DFT results

Task: estimate the HSE06 result for ZnYSn2 (space group P4/mmm).
Answer: Voigt–Reuss–Hill shear modulus 23.06 GPa, VRH Young's modulus 61.87 GPa, C11 87.92 GPa, C12 60.68 GPa, C13 46.87 GPa and C33 100.7 GPa

Task: estimate the r2SCAN result for Ca3AsFBr2 (space group P4/mmm) (remark: without LO-TO splitting).
Answer: highest Γ-point phonon frequency 267 cm^-1

Task: estimate the LDA result for BaSr3Ge2Se8 (space group Pm) (remark: doubtful: it includes the strain energy of another functional's geometry).
Answer: ΔH_mix relative to Ba2GeSe4 (P21/m) and Sr2GeSe4 (P21/m) 9.804 meV/atom

In the lab, Cs3Sb2Cl9 (orthorhombic beta phase, Pnma) shows a highest zone-centre phonon of 315 cm⁻¹ (single crystal, 300 K, Raman spectroscopy).
Q: What does PBEsol give for trigonal Cs3Sb2Cl9 (space group P-3m1) (remark: without LO-TO splitting)?
A: The highest Γ-point phonon frequency is 296 cm^-1.

Q: What does HSE06 give for Hf2N2Se (space group Immm)?
A: The calculated minimum direct band gap is 2.946 eV.

Q: What does HSE06 give for In3GaAs3Sb (space group Cm)?
A: The calculated energy band gap is 0.00 eV.

Task: estimate the PBEsol result for Cs2CdO2 (space group I4/mmm).
Answer: Voigt–Reuss–Hill shear modulus 8.86 GPa, VRH Young's modulus 23.72 GPa, C11 29.28 GPa, C12 15.45 GPa and C13 22.97 GPa

Q: What does OFR2 give for V2WRh (space group P4/mmm)?
A: The density of states within about 0.2 eV of the Fermi energy is 1.093 states/eV per atom.

Task: estimate the r2SCAN result for RuRh2Zn (space group Cmmm).
Answer: density of states within about 0.2 eV of the Fermi energy 1.008 states/eV per atom, average vF 3.882 10⁵ m/s, Voigt–Reuss–Hill shear modulus 99.20 GPa, VRH Young's modulus 262.4 GPa, Poisson's ratio (Voigt–Reuss–Hill average) 0.323 and longitudinal sound velocity vl (polycrystalline) 5.775 km s⁻¹

Q: What does PBEsol give for Sr2PdZn (space group R3m)?
A: The bulk modulus K is 26 GPa.

Q: What does PBEsol give for AuBiS2 (space group R-3m)?
A: The min. optical phonon freq. at Γ (imag. as negative) is 42.88 cm^-1, the mean electronic dielectric constant ε∞ is 9.936 and the long-wavelength index of refraction (isotropic average) is 3.152.

Task: estimate the HSE06 result for CsKCd2Cl4Br2 (space group I4/mmm).
Answer: direction-averaged hole mass mh (harmonic mean) 0.550 m_e, Voigt–Reuss–Hill shear modulus 13.70 GPa, VRH Young's modulus 35.80 GPa, highest phonon frequency at q = 0 for the cell used in the calculation 259.4 cm^-1, Poisson's ratio (Voigt–Reuss–Hill average) 0.307 and longitudinal sound velocity vl (polycrystalline) 3.606 km s⁻¹

Task: estimate the MACE-MPA-0 (machine-learned potential) result for MoFe3Si2 (space group P4/mmm).
Answer: volume 11.0 A^3/atom

Task: estimate the PBEsol result for MgZn2O3 (space group I-4m2) (-2% biaxial strain in the (001) plane).
Answer: volume 11.7 A^3/atom

Q: What does PBEsol give for Sr2LaHfO6 (space group C2/m)?
A: The density of states within about 0.4 eV of the Fermi energy is 0.899 states/eV per atom, the Voigt–Reuss–Hill shear modulus is 39.80 GPa, the VRH Young's modulus is 106.7 GPa, the highest phonon frequency at q = 0 for the cell used in the calculation is 678.9 cm^-1, the Poisson's ratio (Voigt–Reuss–Hill average) is 0.341 and the longitudinal sound velocity vl (polycrystalline) is 5.093 km s⁻¹.

Q: What does HSE06 give for HfZrGe2O8 (space group Cm) (using the HfTiGe2O8 cell parameters)?
A: The min. optical phonon freq. at Γ (imag. as negative) is 87.72 cm^-1.